{"compound": "ScNiH3", "space_group": "Cmcm, orthorhombic", "method": "derived from the RPA on the volume (on r2SCAN's orbitals)", "RPA mass density [g/cc]": 4.47}
{"compound": "Cr5Ga", "space_group": "P-3m1, trigonal", "method": "DFT-r2SCAN", "E_f [eV per atom]": -0.04}
{"compound": "Y2P4O13", "space_group": "C2221", "expt.": "volume = 13.56 Å³/atom (diffraction)", "method": "DFT-r2SCAN", "cell volume per atom [Å^3/atom]": 13.8}
{"compound": "Ba4SnS5", "space_group": "I4", "method": "r2SCAN+rVV10", "density [g/cc]": 4.39, "formation energy ΔEcp relative to the most competing phases [meV/atom]": 41, "crystal binding energy relative to isolated atoms [eV per atom]": 4.82}
{"compound": "P4O7Se", "space_group": "P-1", "system": "(1-11) surface", "method": "r2SCAN+D4", "surface energy γ [J/m²]": 0.13}
{"compound": "KNa7Al8Si8O32", "space_group": "P1", "method": "DFT-r2SCAN", "shear modulus G [GPa]": 41, "Young's modulus E [GPa]": 95}
{"compound": "CaCrF5", "space_group": "C2/c, monoclinic", "method": "r2SCANh", "calculated energy band gap [eV]": 4.47}
{"compound": "WFe2 Laves phase", "method": "PBEsol+DMFT at 600 K with a fixed double counting", "proportion of states on the magnetic ions at the poorer edge of the DMFT band gap, defined as 0 if the gap is absent or set by a broad band [%]": 0.00, "average long-lived magnetic moment of the Fe atoms from DMFT [μB]": 0.76}
{"compound": "alpha-quartz-type aluminium phosphate", "expt.": "formation enthalpy = -1734 kJ/mol (298.15 K, HF solution calorimetry of Juza et al.)", "method": "DFT-r2SCAN", "E_f [eV per atom]": -2.86}
{"compound": "YbPdIn", "space_group": "P-62m, hexagonal", "method": "DFT-r2SCAN", "density [g/cc]": 9.98, "formation energy ΔEcp relative to the most competing phases [meV/atom]": -42, "crystal binding energy relative to isolated atoms [eV per atom]": 3.68, "density of states at the Fermi level [per eV per atom]": 0.97}
{"compound": "Li3Ca2Ni3N3", "space_group": "Pmmm", "method": "DFT-r2SCAN", "remark": "the magnetic order is undecided", "highest magnetic moment on any atom [μB]": 0.58, "spontaneous magnetization [T]": 0.16, "magnitude of the spin polarization at the Fermi level [%]": 89, "ferromagnetic stabilization energy relative to the lowest competing magnetic order [meV per magnetic atom]": 0.0}
{"compound": "ordered Hf0.25Zr0.75", "space_group": "P6/mmm, hexagonal", "method": "DFT-r2SCAN", "net magnetization [μB per atom]": 0.00}
{"compound": "HfCuGa(10-13) surface", "space_group": "P63mc, hexagonal", "method": "DFT-r2SCAN", "surface energy γ [J/m²]": 2.07}
{"compound": "Ga4Ge3O12", "space_group": "P-1, triclinic", "method": "r2SCAN+rVV10", "shear modulus G [GPa]": 69.5, "Young's modulus E [GPa]": 184}
{"compound": "RaBrCl(101) surface", "space_group": "Pnma, orthorhombic", "method": "r2SCAN+rVV10", "surface energy γ [J/m²]": 0.41}
{"compound": "Mg2B2O5", "space_group": "P21/c", "method": "DFT-HSE06", "calculated energy band gap [eV]": 7.21}